DFT results

Experimentally, BaClF (P4/nmm) has a bulk modulus of 45 GPa (powder, high-pressure X-ray diffraction). rev-vdW-DF2 gives matlockite-type BaClF (P4/nmm) a bulk modulus of 47 GPa.